PBEsol predicts that NbV₂Au₃ (P4/mmm) has a DOS near E_F (about ±0.2 eV) of 1.115 states/eV per atom, a polycrystalline shear modulus in the Voigt-Reuss-Hill approximation of 72.26 GPa, a Young's modulus (Voigt–Reuss–Hill average) of 193.5 GPa, a C11 of 284.3 GPa, a C12 of 127.3 GPa and a C13 of 178.3 GPa. r2SCAN predicts that tetragonal KN3 (I4/mcm) has a D_calc of 2.064 g cm⁻³, an average nearest-neighbor distance ⟨d_NN⟩ of 1.619 Å, a lattice parameter a of 6.100 Å, a unit cell dimension c of 7.015 Å and a mean distance d_avg of the 8 nearest atoms from the K site of 2.948 Å. Experimentally, it has a density of 2.04 g/cm³ (293 K) and a = 6.113 Å (diffraction). PBEsol gives SrMo₂Si₂C (P4/mmm) a C33 of 233.5 GPa, a C44 of 89.11 GPa, an orientationally averaged unscreened plasma frequency of 3.618 eV, a basal-plane Drude plasma energy ħω_p of 4.070 eV, a c-axis Drude plasma frequency of 2.477 eV and an orientationally averaged ρλ figure of merit of 16.41 10⁻¹⁶ Ω m². PBEsol gives BaBiO₂Br (I4mm) a static relative permittivity of 19.7. r2SCAN predicts that ordered WAl₀.₅Ga₀.₅S₄ (Cm) (remark: without LO-TO splitting) has a highest-frequency Γ mode without LO–TO splitting of 459 1/cm. r2SCAN predicts that Rb2KZrOF5 (I4mm) has a D_calc of 3.572 g cm⁻³, an average nearest-neighbor distance ⟨d_NN⟩ of 2.284 Å, a lattice parameter a of 6.440 Å, a unit cell dimension c of 9.243 Å and a mean distance d_avg of the 6 nearest atoms from the K site of 2.536 Å. PET-MAD-S 1.6+D3(BJ) (machine-learned potential) gives ordered In₀.₇₅Ga₀.₂₅Se₀.₇₅S₀.₂₅ (Cm) a lowest optical phonon frequency at Γ (imaginary shown as negative) of 42.04 1/cm. PBEsol+SOC gives DyRh₂PtB (P4/mmm) a net magnetization of 0.97 μB/atom. SCAN gives Ti₂Nb₂Ru (R3̄m) a DOS near E_F (about ±0.4 eV) of 1.036 states/eV per atom. DD-RSH-CAM predicts that BeZn3SSe3 (P3m1) has a calculated minimum direct band gap of 3.504 eV. LDA predicts that ordered Ga₀.₅Al₀.₅BN₂ (R3m) (remark: doubtful: it includes the strain energy of another functional's geometry) has a ΔH_f of -1.28 eV atom⁻¹. vdW-DF-cx predicts that Ti3HfAl2C2 (P3m1) has a calculated band gap of 0.00 eV. mBJ predicts that KCdSb (P6₃/mmc) has an electron effective mass of 0.08 m_0. HSE12s predicts that Ti₂NbAl₅ (Pmmm) has a calculated band gap of 0.00 eV. HSE06 gives Nb₅Ga (P2/m) (+1.5% uniaxial strain along [100], other dimensions held) a DOS near E_F (about ±0.2 eV) of 0.729 states/eV per atom. r2SCAN gives Be₂Cd₃STe₄ (Imm2) (at 8 GPa) a longest center-to-vertex distance in the Cd coordination polyhedron of 2.749 Å and a dilatation ΔV/V of -11.87 %.